First-principles data

ScNbH2 (space group Pmmm), biaxially strained by +1.2% in the (100) plane
functional: DFT (PBE)
volume: 11.9 Å³ per atom

Pd6GeSi2 (space group P-6), ε_biax = +3% in the (0001) plane, all other strains zero
functional: DFT (PBE)
energy relative to the unstrained cell: 26.02 meV/atom
mean in-plane stress, positive in tension: 8.652 GPa

HfZrO4 (space group Pc)
functional: HSE06@PBE
calculated smallest direct gap: 6.236 eV

Pt3NiAl4 (space group R3), biaxially strained by +1% in the (0001) plane
functional: DFT (PBEsol)
remark: without LO-TO splitting
top optical phonon: 362 cm⁻¹

rutile TiO2, biaxially strained by +1.5% in the (100) plane
functional: optB86b-vdW
calculated smallest direct gap: 1.801 eV
experimental value: unstrained TiO2 (rutile, P42/mnm): smallest direct gap 3.2 eV

TiSn2SiO8 (space group P3m1), under 3 GPa pressure
functional: PBE+U
calculated band gap: 3.31 eV

Si3C2Ge (space group Imm2)
functional: optB88-vdW
density of states within about 0.2 eV of the Fermi level: 0.134 states/eV per atom

MnPS3 (space group C2/m), biaxially strained by +0.8% in the (001) plane
functional: TASK
net moment: 0.00 μB per atom

Cr3S4, sheet
functional: DFT (PBEsol)
work function: 5.31 eV

SiO2 (space group Fd-3m), at 3 GPa
functional: PET-OMat-S (machine-learned potential)
volume: 16.9 Å³ per atom
experimental value: SiO2 (Fd-3m) at ambient pressure: volume 15.04 Å³/atom (diffraction)

Mn2Ir3Cu3 (space group P-4m2), under 15 GPa pressure
functional: PET-OMat-S (machine-learned potential)
volume: 12.0 Å³ per atom

ZnSnAs2 (space group P-4m2), lattice parameters set to ZnSnP2 values
functional: DFT (PBE)
remark: doubtful: the gap is so narrow that the bands may be crossed or inverted
calculated smallest direct gap: 0.098 eV
experimental value: unstrained ZnSnAs2 (I-42d): band gap 0.7 eV

Sr2ZrSnO6 (space group Amm2)
functional: rigid-ion Morse (force field)
remark: doubtful
volume: 14.0 Å³ per atom

Nb2CN (space group P3m1), under uniaxial strain of -2% in the [1-100] direction
functional: DFT (PBE)
volume: 13.6 Å³ per atom

Sn3Se2Te (space group Immm)
functional: WC
lowest optical phonon at the zone centre (negative if imaginary): -41.40 cm⁻¹

HfZrSi2O8 (space group I-4m2), under uniaxial strain of +1% in the [001] direction
functional: PET-OMat-S+D3(BJ) (machine-learned potential)
energy relative to the unstrained cell: 1.252 meV/atom
uniaxial stress, positive in tension: 3.611 GPa